Calculated properties

* Ca<sub>3</sub>Ru<sub>2</sub> [P4<sub>1</sub>32]: SevenNet-l3i5 (machine-learned potential) enthalpy of formation 0.3 eV per atom
* Ge3C5 [P-43m]: PET-OMAD-S (machine-learned potential) enthalpy of formation 0.6 eV per atom
* ScGeSbTe<sub>4</sub> [I-4m2]: DFT (PBE) enthalpy of formation -0.4 eV per atom
* rock-salt NaCl [Fm-3m]: PET-OMAD-S (machine-learned potential) enthalpy of formation -1.8 eV per atom [experimental value: formation enthalpy -411 kJ/mol (298 K, thermochemical table)]